- Hg₂MgTe₅Zn₂ (No. 44): AM05 V/N 33 A^3/atom
- C₁₈H₈N₄O₂ (No. 12): r2SCAN+D3(BJ) V/N 10 A^3/atom [measured: volume = 10.04 Å³/atom (296 K, diffraction)]
- KAg2AsCl6 (R-3): GGA-PBEsol V/N 28 A^3/atom
- Ga₃Ta₅ (No. 140), -0.8% equibiaxial strain in (110): GGA-PBEsol V/N 16 A^3/atom
- PbCl2-type CdF₂, +3% equibiaxial strain in (010): HSE V/N 13 A^3/atom [measured: unstrained CdF2 (Fm-3m): volume = 13.03 Å³/atom (diffraction)]
- Br₃FH₂Sc₂ (No. 156): PET-MAD-S 1.6+D3(BJ) (machine-learned potential) V/N 17 A^3/atom
- SrCaCd2O4 (I4/mmm): PET-OMat-S (machine-learned potential) V/N 16 A^3/atom
- CaCu₂O₃ (No. 59), +1% equibiaxial strain in (001): r²SCAN V/N 12 A^3/atom